[SevenNet-0 (machine-learned potential)] BaSrZrSnO6 (F-43m): volume = 14.7 Å³/atom
[DFT-PBE] NaBiO3 (R3c): volume = 13.9 Å³/atom [measured: NaBiO3 (R-3): volume 14.30 Å³/atom (diffraction)]
[PBE+U] La2Cu2V3O10 (I4/mmm): volume = 11.8 Å³/atom
[DFT-PBEsol] Li2AgAl (F-43m): volume = 15.1 Å³/atom [measured: volume 16.00 Å³/atom (diffraction)]
[DFT-PBE] cubic LiSrIn3P4 (P-43m): volume = 27.0 Å³/atom
[DFT-PBEsol] Y4PS3 (Pm-3m): volume = 20.7 Å³/atom
[DFT (LDA)] B1 HfC: volume = 12.0 Å³/atom
[DFT-PBE] cubic Lu12Ni6In (Im-3): volume = 22.3 Å³/atom